1. boron monophosphide in P63/mmc: LDA bulk modulus 75 GPa [experimental value: BP (zinc blende, F-43m): bulk modulus 173 GPa (elastic measurements)]
2. Sc3GaAlN5 in Cm: MACE-MPA-0 (machine-learned potential) bulk modulus 195 GPa
3. MgTaO3 in Pm-3m: SevenNet-0 (machine-learned potential) bulk modulus 198 GPa
4. ZrTiSi2 in Pmmm: PBEsol bulk modulus 133 GPa
5. In3BP2As2 in R3m: r2SCAN bulk modulus 70 GPa
6. HfC in Fm-3m, on the lattice of TaC: optB88-vdW bulk modulus 373 GPa [experimental value: unstrained HfC (Fm-3m): bulk modulus 241 GPa (298 K)]
7. rhombohedral perovskite potassium niobium oxide: PBEsol bulk modulus 128 GPa [experimental value: KNbO3 (Amm2): bulk modulus 142 GPa (high-pressure X-ray diffraction)]
8. WMoTe4 in P-6m2: rVV10 bulk modulus 40 GPa
9. W2MoSnS8 in P-6m2: GFN1-xTB (tight binding) (remark: doubtful: it relaxed to a cell whose proportions differ from the given one's by over 8%) bulk modulus 68 GPa
10. In2ScAlO6 in P-6m2: SevenNet-0 (machine-learned potential) bulk modulus 169 GPa
11. In2PAs in P-4m2: MACE-MPA-0 (machine-learned potential) bulk modulus 61 GPa
12. α-Sn in Fd-3m: PBEsol bulk modulus 42 GPa [experimental value: bulk modulus 42.6 GPa (α (diamond cubic))]
13. Pb5OS4 in I4/mmm: MACE-MPA-0 (machine-learned potential) bulk modulus 48 GPa
14. IrRhPt6 in P-6m2: PET-OMAD-S (machine-learned potential) bulk modulus 284 GPa
15. antifluorite dirubidium oxide: PBE bulk modulus 23 GPa
16. Au3Mg in Pm-3m: PET-OMAD-S (machine-learned potential) bulk modulus 129 GPa
17. PdAuIn8 in C222: PET-OMat-S (machine-learned potential) bulk modulus 45 GPa
18. TaSiC2 in P3m1: SevenNet-l3i5 (machine-learned potential) bulk modulus 200 GPa
19. fcc cobalt metal: r2SCAN bulk modulus 216 GPa [experimental value: bulk modulus 187 GPa (fcc)]
20. Cs2LiInCl6 in P4/mmm: MACE-MPA-0 (machine-learned potential) (remark: doubtful: it relaxed to a cell whose proportions differ from the given one's by over 8%) bulk modulus 15 GPa
21. zinc-blende SnC in F-43m: PBEsol bulk modulus 134 GPa
22. MgCd2ZnS4 in P3m1: SevenNet-0+D3(BJ) (machine-learned potential) bulk modulus 61 GPa
23. SnSi7 in P-43m: GFN1-xTB (tight binding) bulk modulus 85 GPa
24. Hf2Ti2MoN5 in R3m: SevenNet-0 (machine-learned potential) bulk modulus 245 GPa
25. FeCoB2 in I-4m2: SevenNet-l3i5 (machine-learned potential) bulk modulus 225 GPa
26. molybdenum(IV) oxide in Fd-3m: r2SCAN bulk modulus 95 GPa
27. LaSc2AlN4 in P2/m, cell parameters taken from YSc2AlN4: r2SCAN bulk modulus 250 GPa
28. ScCoH2 in Pmmm: PET-OMat-S (machine-learned potential) bulk modulus 110 GPa
29. CoNiCuAl3 in P4mm: PET-OMat-S (machine-learned potential) bulk modulus 145 GPa
30. SnSi3O8 in C2: rigid-ion Morse (force field) bulk modulus 10 GPa
31. scandium mononitride in Fm-3m, cell parameters taken from InN: r2SCAN bulk modulus 137 GPa [experimental value: ScN (Fm-3m): bulk modulus 221 GPa (powder, synchrotron XRD in a diamond anvil cell to 53.9 GPa)]
32. In2SeS in P63mc: PET-MAD-S 1.6+D3(BJ) (machine-learned potential) bulk modulus 31 GPa